Experiment gives CrSBr (orthorhombic FeOCl-type, Pmmn) at ambient pressure an ordered moment of 3.09 μB (for Cr, 1.8 K, neutron powder diffraction). According to LDA, CrSBr (chromium sulfide bromide) in Pmmn (pressurized to 4 GPa) has a largest local magnetic moment (spin contribution) of 2.638 Bohr magnetons.
According to PBE+U, CuMnO6Se2 in P2_1/c has a largest local magnetic moment (spin contribution) of 4.590 Bohr magnetons.